crystal  space group  system  method  remark  result  lab value
NiPd4Ag3  Fmmm  -  EAM (force field)  -  average volume per atom 15.1 A^3/atom  -
Mg3Sc2SiO8  Cm  Bi_Mg (site 1 of 3), 1 out of 6  r²SCAN  -  substitutional energy 6.42 eV  -
Hf3Ti3CuTe2  P-62m  -  r²SCAN  -  heat of formation -0.36 eV/atom  -
Ba2Ti5O9  P4/mmm  La substituting for Ba, 1 in 4  r2SCAN+SOC  -  substitutional energy -0.96 eV  -
AuCu8  I4/mmm  (110)-oriented surface, 10.9 Å thin film  HSE06  doubtful: it includes the strain energy of another functional's geometry  specific surface energy 1.47 J/m2  -
Ti2TaCo3  P4/mmm  -  PBEsol  without LO-TO splitting  highest-frequency Γ mode without LO–TO splitting 293 1/cm  -
TiV5  Cmmm  (100)-oriented surface, 4.3 Å thin film  LDA  doubtful: it includes the strain energy of another functional's geometry  specific surface energy 2.45 J/m2  -
NiAgCu4Al2  R3m  (11-20)-oriented surface, 6.2 Å thin film  PBEsol  -  work function 4.75 eV  -
Sc2Mn3ZnCd3  Cm  -  SevenNet-0 (machine-learned potential)  -  heat of formation -0.10 eV/atom  -
Ti3Al  P63/mmc  Pb substituting for Ti, 1 in 18  SG4  -  substitutional energy 0.81 eV  -
NaBaNb2O6  P4/mmm  -  MS0  -  average volume per atom 13.1 A^3/atom  -
YScO3  Pnma  (001)-oriented surface, 10.8 Å thin film  r2SCAN+D3(BJ)  -  ionization potential (IP) 5.82 eV  -
ScTi2InC  P4/mmm  neutral V_In, 30-atom supercell, referenced to the pure elements  r²SCAN  -  formation energy E_f 4.14 eV  -
PtGe2  Pnnm  (110)-oriented surface, 12.7 Å thin film  HSEsol  -  density of states N(E) averaged over approximately EF ± 0.4 eV 0.264 states/eV per atom  -
RhNbSe2Te2  Pm  -  HSE06+D3(BJ)  -  density of states N(E) averaged over approximately EF ± 0.2 eV 0.078 states/eV per atom  -
Mo2Ga2C  P63/mmc  -  HSEsol  -  bulk modulus K 187 GPa  bulk modulus = 139 GPa (synchrotron X-ray diffraction in a diamond anvil cell)
MgHg2Te3  Cmc21  (100)-oriented surface, 6.9 Å thin film  TM  -  conduction band minimum below the vacuum level 3.70 eV  -
Mn4GaAl  -  slab model of the (100) surface, ~8 Å thick ({110} of the parent tetragonal lattice), outermost Al replaced by In  PBEsol  doubtful  mean NN distance 2.339 angstrom; separation of the outermost nuclei along the surface normal 7.066 angstrom; first-neighbor distance from a substitutional site to the film's host atoms 2.767 angstrom  -
Sr4Au2N  I4/mmm  (001) surface, 15.7 Å film  HSE06  doubtful: it includes the strain energy of another functional's geometry  specific surface energy 0.35 J/m2  -
Ti3Si  Cmcm  Al_Si, 1 out of 8  OFR2  doubtful: it includes the strain energy of another functional's geometry  substitutional energy 0.76 eV  -
Ir2Sb2SeS  P21  -  LDA  doubtful: it includes the strain energy of another functional's geometry  formation energy referenced to the P213 phases of IrSbSe and IrSbS 11.51 meV per atom  -
Ta4Ga2N  Pbam  (100)-oriented surface, 10.8 Å thin film  HSE12s  doubtful: it includes the strain energy of another functional's geometry  specific surface energy 2.86 J/m2  -
Y4SiAs2Se  I-4m2  (100) surface, 5.7 Å film  PBEsol  -  work function 3.79 eV  -
CaLa3Te4  Cmmm  neutral V_Te (next to 1 Ca and 5 La), 32-atom supercell, referenced to the pure elements  optB88-vdW  doubtful: it includes the strain energy of another functional's geometry  formation energy E_f 4.04 eV  -
Ni8AgCu4Sn3  Pmmm  Co_Ni (next to 2 Ag, 4 Cu, 4 Ni and 2 Sn), 1 out of 16  PBEsol  -  substitutional energy 0.54 eV  -
Cd2Hg2STe3  P3m1  neutral V_Cd (next to 4 Te), 32-atom supercell, referenced to the pure elements  r²SCAN  doubtful  formation energy E_f 2.43 eV  -
PdNi2Au3Sn6  P-3m1  (10-10) surface, 3.6 Å film  r²SCAN  -  calculated bandgap energy 0.00 eV  -
Zr2TiNb2N5  I4mm  (110)-oriented surface, 4.4 Å thin film  HSE12s  -  work function 2.74 eV  -
Ca3YHf2As6  C2/m  neutral V_Hf, 36-atom supercell  HSE12s  -  density of states N(E) averaged over approximately EF ± 0.4 eV 0.367 states/eV per atom  -
Ta2VRu5  Pbam  neutral Va_V, 32-atom supercell  BEEF-vdW  -  density of states N(E) averaged over approximately EF ± 0.4 eV 0.693 states/eV per atom  -
Ti3In  -  slab model of the (001) surface, ~10 Å thick ({10-10} of the parent hexagonal lattice)  HSE06  -  work function 4.15 eV  -
BaZn2Al  R-3m  (11-20)-oriented surface, 8.8 Å thin film  HSE12s  -  work function 3.19 eV  -